| crystal | symmetry | system | measured | method | remark | result |
|---|---|---|---|---|---|---|
| Cd2HfTiO6 | R3 | -1.5% uniaxial strain along [0001] | - | DFT (r2SCAN) | doubtful | hole effective mass (harmonic mean over directions) 1.444 m_e |
| Sc3IrZn2 | I4/mmm | I4/mmm order with 67% unlike pairs | - | DFT (PBEsol) | - | DOS near E_F (about ±0.4 eV) 0.588 states/eV per atom; energy per atom referenced to the P4/mmm atomic arrangement -18.58 meV/atom |
| AuIn5 | Cmmm | - | - | DFT (PBEsol) | - | DOS near E_F (about ±0.2 eV) 0.455 states/eV per atom |
| CoPd | Pm-3m | - | CoPd (alloy, Fm-3m): ordered moment = 2 μB (for Co, neutron diffuse scattering) | mBEEF | doubtful: the run may have ended in a false, metastable or unconverged electronic or spin state | DOS near E_F (about ±0.2 eV) 1.894 states/eV per atom; mean carrier speed at the Fermi energy 2.003 10⁵ m/s; spin polarisation of the electronic states near the Fermi level -91.48 %; largest atomic spin magnetic moment 2.188 Bohr magnetons |
| C10H8N2S | P-1 | external pressure of 4.5 GPa | C10H8N2S (P-1) at ambient pressure: volume = 10.49 Å³/atom (120 K, diffraction) | r²SCAN+D3(BJ) | - | volume 8.3 Å^3/atom |
| L10 iron platinum | - | shear strain of +4.5% between the [110] and [001] directions | unstrained FePt (P4/mmm): net moment = 1.7 μB/atom | DFT (PBEsol) | - | net spin moment 1.60 μ_B/atom |
| niobium ditelluride | P6_3/mmc | - | - | DFT (r2SCAN) | - | DOS near E_F (about ±0.4 eV) 0.642 states/eV per atom |
| Zn2VSe4 | I-4 | - | - | DFT (PBEsol) | - | DOS near E_F (about ±0.2 eV) 0.406 states/eV per atom; spin polarisation of the electronic states near the Fermi level 99.71 %; largest atomic spin magnetic moment 1.064 Bohr magnetons |
| C2H4N2Te2 | P2_1/c | - | - | HSE06+D3 | - | calculated band gap 1.75 eV |
| cubic perovskite CaNbO3 | Pm-3m | - | - | PET-OMat-S (machine-learned potential) | - | compression modulus 176 GPa |
| Hf4ZrAg5 | P4/mmm | - | - | PET-OMat-S (machine-learned potential) | - | enthalpy of formation 0.04 eV/atom |
| Mn3Sn | P6_3/mmc | shear strain of +3.6% between the [0001] and [1-100] directions | unstrained Mn3Sn (P63/mmc): ordered moment = 3 μB (for Mn, by neutron diffraction) | hybrid DFT (HSE06) | - | DOS near E_F (about ±0.2 eV) 0.409 states/eV per atom; spin polarisation of the electronic states near the Fermi level -29.39 %; largest atomic spin magnetic moment 3.584 Bohr magnetons |
| magnesium silicide | Pnma | +1.6% uniaxial deformation along [001] | unstrained Mg2Si (Fm-3m): band gap = 0.77 eV (extrapolated to 0 K) | HSEsol | - | calculated band gap 0.00 eV |
| lead carbonate | Pmmn | external pressure of 8 GPa | - | r²SCAN+rVV10 | doubtful | hole effective mass (harmonic mean over directions) 2.413 m_e |
| SnWO5 | C2 | - | - | evGW@r²SCAN | - | calculated band gap 4.61 eV |
| Sc3NbCo4 | P4/mmm | - | - | SevenNet-0 (machine-learned potential) | - | volume 15.1 Å^3/atom |
| Ag4Ni4Bi | I4/mmm | fixed Ag4Cd4Bi cell | - | DFT (r2SCAN) | - | net spin moment 0.33 μ_B/atom |
| carbon ditelluride | P4_2/mnm | - | - | DFT (LDA) | - | electron band mass 0.68 m_e |
| Zr4Co5Ag3Sn4 | P-43m | - | - | DFT (PBEsol) | - | enthalpy of formation -0.24 eV/atom |
| magnesium metatitanate | P4mm | - | - | DFT (PBEsol) | doubtful: the cell is unstable against strain in DFT | C11 178.3 GPa; C12 38.18 GPa; C13 49.55 GPa; C33 69.28 GPa; C44 -156.7 GPa |
| MnFe4 | C2/m | biaxial ε_∥ = +1.2%, (001) plane | - | DFT (PBEsol) | - | volume 11.1 Å^3/atom |
| Ni2In3 | P-3m1 | +2.4% uniaxial strain along [0001], other dimensions held | - | DFT (r2SCAN) | - | average nearest-neighbour interatomic distance 2.660 Å; minimum first-shell coordination distance d_min of In 2.643 Å; longest In bond length in the first coordination shell 3.171 Å |
| Ti3Ru4Pt2Al3 | P-3m1 | - | - | DFT (PBEsol) | - | volume 14.0 Å^3/atom |
| Bi2YInO6 | Pc | biaxial ε_∥ = +2.4%, (001) plane | - | DFT (r2SCAN) | doubtful | hole effective mass (harmonic mean over directions) 2.029 m_e |